First-principles data

We ran r2SCAN+SOC on Tl₃TeI [C2/m, no. 12] (remark: doubtful: it includes the strain energy of another functional's geometry) and found that its E_f is -0.5 eV atom⁻¹.

We ran G0W0+BSE on MgZrF6 [Fm-3m] and found that its ground-state direct-exciton binding energy is 3.655 eV, its spectral position of the lowest-energy bright exciton is 8.861 eV and its refractive index at λ = 589 nm from the Bethe–Salpeter equation is 1.413.

When In₄AlPAs₄ [Imm2, no. 44] (at 4.5 gigapascals) is calculated with r2SCAN meta-GGA, the theoretical smallest direct gap is 1.015 eV.

When D022 VNi₃ is calculated with PET-OMAD-S (machine-learned potential) (remark: without LO-TO splitting), the highest-frequency Γ mode without LO–TO splitting is 271 cm^-1.

We ran r2SCAN meta-GGA on VTl₂F₄ [I4/mmm, no. 139] and found that its unit-cell edge length a is 4.133 Å, its unit-cell edge length c is 13.99 Å, its density is 7.442 g/cm^3, its avg. NN distance r_NN is 2.280 Å, its d_min(V–first shell) is 2.064 Å and its longest V bond length in the first coordination shell is 2.067 Å.

We ran r2SCAN meta-GGA on B3As2Sb [Imm2] (+1.2% biaxial strain in the (010) plane) (remark: without LO-TO splitting) and found that its highest-frequency Γ mode without LO–TO splitting is 672 cm^-1.

When K₃TaS₄ [I-43m, no. 217] is calculated with DFT-LDA, the cell volume per atom is 26 Å3/atom. When K3TaS4 (Pnma) is measured, the volume is 29.71 Å³/atom (293 K, diffraction).

We ran HLE17 on CdZnSSe [R3m, no. 160] (under uniaxial strain of -3% in the [0001] direction) and found that its theoretical E_g is 1.7 eV. Experimentally, Cd0.5Zn0.5S0.5Se0.5 (wurtzite, P63mc) has a band gap of 2.43 eV (film, 300 K, optical transmission).

When Na2PbHgCl6 [R3] (-1.5% uniaxial strain along [1-100]) is calculated with r2SCAN meta-GGA, the cell volume per atom is 27 Å3/atom.

When BC8 silicon (-1.6% (001) biaxial strain) is calculated with r2SCAN meta-GGA, the theoretical E_g is 0.0 eV. Experimentally, unstrained Si (Ia-3) has a band gap of 0.03 eV (far-infrared transmission).

We ran DFT (PBEsol) on MgCdSTe [P3m1, no. 156] (remark: without LO-TO splitting) and found that its highest-frequency Γ mode without LO–TO splitting is 343 cm^-1.

When LaCuIn3 [Fmm2] is calculated with DFT-LDA, the D(E) averaged from about 0.4 eV below to about 0.4 eV above E_F is 0.328 states/eV per atom.